Relaxed structures from a DFT study of C on O's site in ZnO (P63mc)

They can include metastable forms and reference structures, such as a clean host or a free molecule. Learned potentials proposed many of the starting structures, and made any amorphous part.

A periodic cell (CO35Zn36, charge +4), relaxed in HSE06 with forces of up to 0.13 eV/Å left:
72
Lattice="9.7064 0 0 4.8532 8.406 0 0 0 10.4233" pbc="T T T"
Zn 3.288 1.816 0.002
Zn 4.895 4.654 0.01
Zn 8.029 4.729 0.002
Zn 11.547 4.689 0.016
Zn 13.044 7.265 0.002
Zn 6.55 7.457 0
O 9.802 7.416 1.931
Zn 7.994 0.793 2.002
O 3.24 1.798 1.967
O 6.461 1.876 1.977
Zn 9.773 3.842 2.04
O 4.892 4.647 1.983
O 11.452 4.637 1.998
O 8.084 4.66 1.986
O 13.029 7.351 1.983
O 6.538 7.492 1.965
Zn 4.877 0.866 2.558
Zn 3.326 3.644 2.614
Zn 6.485 3.725 2.601
Zn 4.978 6.504 2.616
Zn 8.163 6.543 2.559
Zn 11.381 6.497 2.628
O 9.519 1.934 2.804
Zn 1.969 0.723 2.982
C 9.183 2.107 4.049
O 4.844 0.865 4.534
O 8.162 6.583 4.534
O 8.439 1.25 4.648
O 3.266 3.619 4.591
O 6.484 3.735 4.599
O 11.434 6.508 4.611
O 4.979 6.587 4.593
O 9.542 3.164 4.666
Zn 3.05 1.678 5.111
Zn 6.558 7.735 5.112
Zn 6.128 1.979 5.242
Zn 4.823 4.703 5.169
Zn 9.789 7.435 5.202
Zn 13.07 7.397 5.228
Zn 11.54 4.68 5.26
Zn 7.816 4.926 5.253
Zn 8.543 2.543 6.383
O 3.291 1.825 7.077
O 6.68 1.878 7.134
O 8.191 4.497 7.14
O 4.885 4.654 7.134
O 6.543 7.447 7.076
O 11.366 4.622 7.183
O 9.78 7.434 7.163
O 13.007 7.471 7.173
Zn 1.707 0.882 7.75
Zn 4.851 0.881 7.775
O 9.661 1.894 7.784
Zn 3.31 3.66 7.785
Zn 4.952 6.517 7.772
Zn 11.39 6.509 7.778
Zn 8.139 6.564 7.779
Zn 6.426 3.767 7.865
Zn 7.997 0.698 8.14
Zn 9.868 3.933 8.14
O 1.725 0.875 9.745
O 4.907 0.894 9.721
O 4.962 6.497 9.743
O 8.159 6.517 9.726
O 11.401 6.495 9.742
O 3.327 3.672 9.753
O 6.514 3.722 9.781
Zn 9.8 1.814 9.927
O 8.11 0.871 10.122
O 9.776 3.748 10.123
Zn 6.386 1.908 10.415
Zn 9.785 7.435 10.376

A periodic cell (CO35Zn36, charge +6), relaxed in DD-RSH-CAM with forces of up to 0.16 eV/Å left:
72
Lattice="9.7064 0 0 4.8532 8.406 0 0 0 10.4233" pbc="T T T"
Zn 4.906 4.643 0.013
Zn 8.024 4.702 0.015
Zn 11.507 4.718 0.041
Zn 13.005 7.261 0.014
Zn 7.944 0.798 1.95
O 6.469 7.419 1.944
Zn 1.714 0.858 1.965
O 3.248 1.89 1.959
O 6.424 1.881 1.992
O 4.877 4.65 1.977
O 8.058 4.674 2.009
O 11.409 4.676 2.017
O 12.981 7.361 1.987
O 9.736 7.453 1.957
Zn 9.743 3.882 2.071
Zn 4.826 0.891 2.563
Zn 3.29 3.727 2.596
Zn 6.456 3.732 2.582
Zn 4.892 6.487 2.595
Zn 11.328 6.537 2.625
Zn 8.121 6.563 2.556
O 9.566 1.866 2.794
C 9.212 2.077 4.016
O 4.822 0.905 4.561
O 8.49 1.243 4.644
O 9.537 3.155 4.589
O 3.25 3.719 4.58
O 6.511 3.71 4.575
O 4.906 6.562 4.577
O 8.136 6.564 4.555
O 11.396 6.566 4.605
Zn 8.001 4.772 5.129
Zn 6.314 1.898 5.151
Zn 4.883 4.674 5.164
Zn 13.028 7.408 5.248
Zn 9.762 7.457 5.212
Zn 3.483 2.017 5.348
Zn 11.555 4.783 5.301
Zn 6.511 7.185 5.34
Zn 8.615 2.502 6.416
O 6.736 1.841 7.087
O 8.257 4.455 7.076
O 4.917 4.634 7.119
O 3.283 1.825 7.219
O 11.386 4.644 7.2
O 9.772 7.439 7.156
O 6.55 7.452 7.213
O 13.01 7.46 7.182
Zn 4.916 0.865 7.8
O 9.707 1.868 7.84
Zn 3.321 3.732 7.838
Zn 6.48 3.741 7.82
Zn 4.903 6.476 7.811
Zn 8.191 6.51 7.801
Zn 11.378 6.528 7.803
Zn 1.727 0.868 7.915
Zn 8.008 0.681 8.159
Zn 9.896 3.941 8.154
O 4.914 0.899 9.733
O 6.51 3.724 9.747
O 4.908 6.477 9.749
O 8.162 6.491 9.735
O 3.304 3.726 9.775
O 11.366 6.513 9.753
Zn 9.737 1.854 9.923
O 1.686 0.888 10.027
O 8.085 0.868 10.145
O 9.765 3.77 10.128
Zn 3.366 1.893 10.367
Zn 6.388 1.928 10.421
Zn 6.526 7.334 10.351
Zn 9.764 7.442 10.401

A periodic cell (CO35Zn36, charge +5, net moment 1 μB), relaxed in DD-RSH-CAM with forces of up to 0.21 eV/Å left:
72
Lattice="9.7064 0 0 4.8532 8.406 0 0 0 10.4233" pbc="T T T"
Zn 4.902 4.645 0.001
Zn 11.534 4.704 0.018
Zn 13.024 7.272 0.011
O 9.77 7.434 1.942
Zn 7.994 0.808 1.992
O 3.248 1.848 1.972
O 6.459 1.879 1.984
Zn 9.763 3.85 1.992
O 4.895 4.645 1.973
O 8.077 4.665 1.987
O 11.435 4.661 1.997
O 13.002 7.364 1.99
O 6.499 7.462 1.968
Zn 4.869 0.877 2.55
Zn 8.149 6.543 2.55
Zn 1.837 0.801 2.644
Zn 3.313 3.701 2.597
Zn 6.479 3.73 2.59
Zn 4.924 6.485 2.597
Zn 11.355 6.515 2.628
O 9.58 1.913 2.826
C 9.21 2.111 4.052
O 4.836 0.881 4.536
O 8.136 6.585 4.536
O 8.451 1.277 4.631
O 3.252 3.675 4.578
O 6.498 3.728 4.586
O 11.399 6.519 4.612
O 4.924 6.566 4.576
O 9.562 3.156 4.658
Zn 3.264 1.841 5.202
Zn 6.226 1.939 5.191
Zn 4.85 4.682 5.178
Zn 7.891 4.866 5.211
Zn 9.767 7.446 5.207
Zn 6.519 7.476 5.196
Zn 11.515 4.704 5.278
Zn 13.03 7.367 5.255
Zn 8.571 2.527 6.401
O 3.293 1.827 7.133
O 6.713 1.857 7.103
O 8.223 4.476 7.112
O 4.898 4.645 7.135
O 6.539 7.446 7.129
O 11.37 4.63 7.198
O 9.771 7.439 7.16
O 13.006 7.462 7.188
Zn 1.72 0.876 7.806
Zn 4.878 0.875 7.793
O 9.674 1.889 7.81
Zn 3.312 3.691 7.81
Zn 6.45 3.747 7.838
Zn 4.931 6.496 7.801
Zn 8.155 6.55 7.795
Zn 11.377 6.516 7.79
Zn 8.009 0.696 8.149
Zn 9.877 3.924 8.152
O 4.913 0.9 9.733
O 8.152 6.507 9.735
O 11.384 6.506 9.748
O 1.726 0.872 9.806
O 3.318 3.689 9.765
O 6.511 3.718 9.759
O 4.941 6.49 9.757
Zn 9.791 1.817 9.912
O 8.109 0.87 10.138
O 9.773 3.747 10.144
Zn 3.308 1.838 10.398
Zn 6.399 1.912 10.42
Zn 8.02 4.716 10.422
Zn 6.537 7.426 10.395
Zn 9.773 7.438 10.384

A periodic cell (CO35Zn36, charge +4), relaxed in DD-RSH-CAM with forces of up to 0.11 eV/Å left:
72
Lattice="9.7064 0 0 4.8532 8.406 0 0 0 10.4233" pbc="T T T"
Zn 4.897 4.651 0.007
Zn 11.538 4.687 0.021
Zn 13.04 7.27 0.008
O 9.797 7.421 1.936
Zn 7.994 0.806 1.992
O 3.243 1.809 1.966
O 6.454 1.879 1.971
Zn 9.764 3.844 2.028
O 4.889 4.65 1.979
O 11.442 4.644 2.001
O 8.078 4.667 1.979
O 13.019 7.36 1.986
O 6.531 7.487 1.963
Zn 4.872 0.87 2.558
Zn 3.319 3.656 2.61
Zn 6.479 3.73 2.592
Zn 4.965 6.506 2.611
Zn 8.158 6.546 2.558
Zn 11.377 6.502 2.632
O 9.487 1.954 2.819
Zn 1.956 0.733 2.951
C 9.157 2.123 4.049
O 4.845 0.868 4.536
O 8.159 6.577 4.535
O 8.423 1.274 4.646
O 3.265 3.635 4.59
O 6.486 3.732 4.589
O 11.43 6.511 4.616
O 4.964 6.577 4.589
O 9.511 3.169 4.661
Zn 3.085 1.706 5.123
Zn 6.551 7.689 5.122
Zn 6.157 1.968 5.223
Zn 4.835 4.694 5.172
Zn 7.84 4.902 5.234
Zn 9.78 7.439 5.198
Zn 13.066 7.386 5.242
Zn 11.544 4.689 5.275
Zn 8.551 2.536 6.39
O 3.298 1.826 7.093
O 6.701 1.87 7.121
O 8.209 4.481 7.128
O 4.895 4.647 7.138
O 6.547 7.442 7.091
O 11.373 4.627 7.197
O 9.782 7.433 7.161
O 13.012 7.466 7.185
Zn 1.719 0.876 7.758
Zn 4.857 0.876 7.776
O 9.662 1.894 7.794
Zn 3.317 3.664 7.792
Zn 4.956 6.508 7.778
Zn 11.388 6.512 7.786
Zn 8.146 6.561 7.779
Zn 6.443 3.757 7.852
Zn 8.008 0.702 8.141
Zn 9.873 3.924 8.14
O 1.73 0.871 9.747
O 4.912 0.895 9.722
O 4.957 6.495 9.748
O 8.157 6.51 9.725
O 11.398 6.496 9.749
O 3.324 3.676 9.759
O 6.511 3.72 9.773
Zn 9.805 1.812 9.903
O 8.114 0.869 10.13
O 9.776 3.745 10.128
Zn 3.29 1.816 10.42
Zn 6.392 1.907 10.415
Zn 8.03 4.722 10.422
Zn 9.78 7.434 10.379
Zn 6.549 7.452 10.417

A periodic cell (CO35Zn36, charge +2), relaxed in DD-RSH-CAM with forces of up to 0.42 eV/Å left:
72
Lattice="9.7064 0 0 4.8532 8.406 0 0 0 10.4233" pbc="T T T"
Zn 6.512 1.868 0.03
Zn 8.116 4.635 0.036
Zn 4.859 4.666 0.007
Zn 11.341 4.668 0.032
Zn 12.956 7.459 0.026
Zn 1.891 0.748 1.784
O 3.433 1.876 1.831
O 6.565 7.26 1.824
O 6.589 1.844 2.008
O 8.176 4.563 2.013
O 11.306 4.606 2.009
O 4.862 4.656 1.977
O 9.75 7.447 1.968
O 12.988 7.512 2.006
Zn 4.949 0.901 2.577
Zn 3.247 3.696 2.564
Zn 6.482 3.73 2.591
Zn 4.891 6.533 2.564
Zn 8.176 6.451 2.578
Zn 11.368 6.503 2.578
Zn 8.104 0.906 2.769
Zn 9.738 3.683 2.776
C 10.338 1.539 3.104
O 1.074 1.253 4.262
O 11.304 6.558 4.549
O 4.779 0.948 4.557
O 3.18 3.758 4.552
O 6.412 3.775 4.57
O 4.812 6.584 4.551
O 8.044 6.609 4.555
O 7.975 0.963 4.728
O 9.626 3.841 4.746
Zn 6.364 1.929 5.223
Zn 3.356 2.004 5.249
Zn 4.801 4.708 5.167
Zn 7.983 4.748 5.224
Zn 11.301 4.726 5.225
Zn 6.418 7.331 5.232
Zn 9.702 7.481 5.186
Zn 12.89 7.475 5.225
Zn 9.384 2.067 5.478
O 4.838 4.678 7.141
O 3.209 1.868 7.171
O 6.435 1.905 7.189
O 8.038 4.685 7.191
O 11.32 4.695 7.191
O 6.459 7.498 7.163
O 9.708 7.473 7.156
O 12.92 7.467 7.189
O 9.687 1.881 7.402
Zn 1.653 0.913 7.822
Zn 4.863 0.913 7.79
Zn 7.973 0.891 7.812
Zn 3.224 3.782 7.793
Zn 6.434 3.758 7.847
Zn 9.686 3.862 7.811
Zn 4.811 6.526 7.785
Zn 8.111 6.542 7.785
Zn 11.313 6.546 7.845
O 4.94 0.901 9.748
O 4.828 6.513 9.745
O 8.167 6.477 9.745
O 8.099 0.909 9.8
O 6.483 3.732 9.825
O 9.736 3.74 9.799
O 3.242 3.768 9.752
O 11.355 6.522 9.817
O 1.687 0.887 9.928
Zn 9.727 1.857 9.887
Zn 3.409 1.935 10.281
Zn 6.502 7.276 10.273
Zn 9.741 7.455 10.416

A periodic cell (CO35Zn36, charge +3, atomic moments summing to 0.7 μB), relaxed in r2SCAN with forces of up to 1.01 eV/Å left:
72
Lattice="9.7064 0 0 4.8532 8.406 0 0 0 10.4233" pbc="T T T"
Zn 6.506 1.881 0.015
Zn 8.115 4.621 0.049
Zn 4.87 4.66 0.009
Zn 11.344 4.677 0.036
Zn 12.948 7.441 0.009
Zn 9.742 7.456 0.001
Zn 1.82 0.763 1.684
O 3.353 1.903 1.842
O 6.521 7.28 1.834
O 6.51 1.871 1.99
O 8.17 4.557 2.022
O 11.302 4.597 2.007
O 4.861 4.657 1.976
O 9.73 7.458 1.972
O 12.974 7.468 1.988
Zn 4.863 0.914 2.571
Zn 3.255 3.721 2.574
Zn 6.475 3.744 2.605
Zn 4.881 6.517 2.578
Zn 8.148 6.463 2.567
Zn 11.33 6.481 2.573
Zn 7.85 0.775 2.761
Zn 9.74 3.711 2.762
C 10.488 1.652 3.136
O 1.177 1.302 4.225
O 4.82 0.946 4.546
O 8.077 6.608 4.538
O 11.333 6.573 4.539
O 3.181 3.759 4.551
O 6.437 3.778 4.573
O 4.829 6.594 4.551
O 8.058 0.978 4.662
O 9.652 3.839 4.728
Zn 6.407 1.932 5.221
Zn 4.812 4.704 5.174
Zn 11.324 4.748 5.249
Zn 8.003 4.756 5.241
Zn 9.726 7.481 5.189
Zn 12.917 7.477 5.245
Zn 3.475 2.048 5.322
Zn 6.457 7.229 5.303
Zn 9.362 2.115 5.54
O 4.85 4.663 7.137
O 3.227 1.868 7.212
O 6.453 1.891 7.178
O 8.046 4.676 7.2
O 11.328 4.689 7.2
O 6.468 7.481 7.207
O 9.713 7.464 7.15
O 12.927 7.466 7.19
O 9.693 1.876 7.423
Zn 1.661 0.908 7.819
Zn 4.881 0.898 7.802
Zn 7.972 0.877 7.842
Zn 6.44 3.746 7.842
Zn 3.234 3.785 7.812
Zn 9.694 3.872 7.84
Zn 4.809 6.506 7.788
Zn 8.13 6.53 7.813
Zn 11.313 6.544 7.844
O 4.811 6.501 9.743
O 4.945 0.893 9.757
O 8.096 0.901 9.828
O 6.489 3.734 9.811
O 9.743 3.736 9.824
O 3.24 3.786 9.765
O 8.182 6.461 9.769
O 11.344 6.521 9.81
Zn 9.733 1.848 9.917
O 1.698 0.871 9.95
Zn 3.429 1.952 10.262
Zn 6.5 7.233 10.252

A periodic cell (CO35Zn36, charge +4), relaxed in DD-RSH-CAM with forces of up to 0.28 eV/Å left:
72
Lattice="9.7064 0 0 4.8532 8.406 0 0 0 10.4233" pbc="T T T"
Zn 4.811 4.65 0.005
Zn 7.88 4.688 0.026
Zn 6.375 7.27 0.01
O 9.615 7.422 1.937
Zn 1.711 0.803 1.985
O 6.458 1.811 1.967
O 3.247 1.879 1.966
Zn 9.645 3.841 2.032
O 7.971 4.648 2.003
O 4.818 4.65 1.978
O 11.33 4.666 1.971
O 6.394 7.361 1.986
O 12.879 7.485 1.963
Zn 4.83 0.873 2.557
Zn 3.224 3.731 2.589
Zn 6.389 3.66 2.614
Zn 4.741 6.506 2.613
Zn 8.033 6.503 2.634
Zn 11.254 6.542 2.555
O 9.934 1.954 2.813
Zn 7.757 0.739 2.939
C 10.256 2.124 4.049
O 4.86 0.863 4.535
O 11.253 6.574 4.533
O 1.282 1.281 4.642
O 6.442 3.642 4.594
O 3.222 3.728 4.588
O 7.987 6.508 4.62
O 4.75 6.569 4.593
O 9.906 3.175 4.664
Zn 6.618 1.711 5.125
Zn 12.865 7.68 5.122
Zn 3.548 1.963 5.219
Zn 4.868 4.688 5.172
Zn 11.563 4.894 5.221
Zn 6.35 7.375 5.246
Zn 9.635 7.437 5.201
Zn 7.872 4.686 5.277
Zn 10.853 2.539 6.391
O 6.407 1.827 7.096
O 3.001 1.872 7.118
O 11.205 4.482 7.121
O 4.808 4.648 7.137
O 12.863 7.44 7.091
O 8.036 4.627 7.201
O 9.624 7.431 7.165
O 6.398 7.467 7.189
Zn 4.843 0.879 7.774
Zn 7.988 0.877 7.753
O 9.75 1.898 7.806
Zn 6.384 3.665 7.794
Zn 3.261 3.757 7.849
Zn 4.747 6.508 7.78
Zn 8.018 6.511 7.79
Zn 11.263 6.561 7.779
Zn 1.702 0.702 8.144
Zn 9.541 3.934 8.144
O 4.8 0.893 9.721
O 7.982 0.873 9.739
O 4.754 6.496 9.749
O 11.255 6.513 9.725
O 3.196 3.719 9.766
O 6.39 3.677 9.762
O 8.016 6.495 9.752
Zn 9.612 1.81 9.917
O 1.599 0.87 10.132
O 9.641 3.744 10.13
Zn 6.421 1.817 10.421
Zn 3.321 1.909 10.41
Zn 11.389 4.724 10.417
Zn 9.633 7.434 10.382
Zn 12.868 7.455 10.418
